LiGaS2 (Pca21)
functional: PET-OMAD-S+D3(BJ) (machine-learned potential)
cell volume per atom: 19.2 Å³/atom
experimental value: LiGaS2 (Pna21): volume 19.90 Å³/atom (diffraction)

Mn3Fe5 (Cmm2), at 12 GPa
functional: PET-OMat-S (machine-learned potential)
cell volume per atom: 10.3 Å³/atom

1T-TiTe2 (P-3m1), +1% biaxial strain parallel to (0001)
functional: PBE+D3(BJ)
cell volume per atom: 25.5 Å³/atom
experimental value: unstrained TiTe2 (P-3m1): volume 26.76 Å³/atom (diffraction)

cubic SbRb3
functional: PBE
cell volume per atom: 45.1 Å³/atom

Al1 B2 (P6/mmm), -3% biaxial strain parallel to (0001)
functional: PBEsol
cell volume per atom: 8.0 Å³/atom

Ni2InAs (Pmn21)
functional: LDA
cell volume per atom: 14.3 Å³/atom

ordered In0.25Ga0.75Se0.75S0.25 (P3m1), uniaxial strain ∥ [1-100]: +4.5%
functional: vdW-DF2
cell volume per atom: 29.6 Å³/atom

Ga1 N1 (P-6m2)
functional: PBE+D3
cell volume per atom: 10.3 Å³/atom
experimental value: Ga1 N1 (P63mc): volume 11.52 Å³/atom (diffraction)

I1 Sb1 W1 (P-6m2)
functional: rev-vdW-DF2
cell volume per atom: 24.1 Å³/atom

As1 B1 (Fm-3m)
functional: PBE
cell volume per atom: 12.3 Å³/atom
experimental value: As1 B1 (F-43m): volume 13.63 Å³/atom (diffraction)

C3 Hf2 N1 Zr2 (R-3m), +1.2% biaxial strain parallel to (0001)
functional: PBEsol
cell volume per atom: 12.5 Å³/atom

O5 V2 (I4/mmm)
functional: LDA
cell volume per atom: 14.9 Å³/atom
experimental value: O5 V2 (Pmmn): volume 12.65 Å³/atom (diffraction)

Ta2Nb3MoC6 (P3m1)
functional: PET-OMAD-S (machine-learned potential)
cell volume per atom: 10.9 Å³/atom

Cl4 N4 Ta4 W1 (P3m1), at 2 GPa
functional: vdW-DF-cx
cell volume per atom: 16.0 Å³/atom

BaHfH6 (C2/m)
functional: PET-MAD-S 1.6 (machine-learned potential)
cell volume per atom: 10.1 Å³/atom

Ti2NP (R-3m)
functional: rev-vdW-DF2
cell volume per atom: 12.3 Å³/atom

SnGe2Si7 (R3m), +2.25% biaxial strain in the (0001) plane
functional: PBE
cell volume per atom: 23.2 Å³/atom

GeO2 (Pnma)
functional: PET-OMAD-S (machine-learned potential)
cell volume per atom: 12.2 Å³/atom
experimental value: GeO2 (P42/mnm): volume 9.22 Å³/atom (diffraction)

C1 N2 Ti4 (I4/mmm)
functional: PBE
cell volume per atom: 11.1 Å³/atom

SnPtSe4 (P-3m1)
functional: PBE+D3(BJ)
cell volume per atom: 22.5 Å³/atom

LiAsSe2 (R-3m)
functional: r2SCAN+rVV10
cell volume per atom: 20.2 Å³/atom
experimental value: LiAsSe2 (Cc): volume 21.74 Å³/atom (100 K, diffraction)

Au3 Cu5 Sb8 (P-3m1)
functional: SevenNet-0 (machine-learned potential)
cell volume per atom: 21.3 Å³/atom

Eu1 Si2 W4 (Pnnm)
functional: PBE+U
cell volume per atom: 18.8 Å³/atom

Cu1 O3 Si1 (Pmn21), at 1 GPa
functional: LDA
cell volume per atom: 11.2 Å³/atom
experimental value: Cu1 O3 Si1 (R-3) at ambient pressure: volume 15.50 Å³/atom (diffraction)

Nb (Fm-3m)
functional: PBEsol
cell volume per atom: 18.1 Å³/atom
experimental value: Nb (Im-3m): volume 18.56 Å³/atom (diffraction)

Pb2NbSnO6 (Fm-3m)
functional: PBE
cell volume per atom: 14.1 Å³/atom

HfNb2N3 (P4/mmm), at 6 GPa
functional: PET-OMAD-S (machine-learned potential)
cell volume per atom: 10.6 Å³/atom

MnCoPd3Ni3 (P-4m2), +2% uniaxial strain along [001]
functional: SevenNet-l3i5 (machine-learned potential)
cell volume per atom: 13.0 Å³/atom

ordered Ga0.5Al0.5Sb (R3m), -1% biaxial strain parallel to (0001)
functional: PBEsol
cell volume per atom: 28.5 Å³/atom

C1 N3 Ti4 (Pm-3m), at 5 GPa
functional: PET-MAD-S 1.6 (machine-learned potential)
cell volume per atom: 9.5 Å³/atom

cubic perovskite SrTiO3, -3% biaxial strain parallel to (111)
functional: r2SCAN
cell volume per atom: 11.4 Å³/atom
experimental value: unstrained SrTiO3 (Pm-3m): volume 11.91 Å³/atom (diffraction)

Au2 Cu1 Sn3 (C2/m), -3.6% biaxial strain parallel to (100)
functional: BLYP
cell volume per atom: 23.7 Å³/atom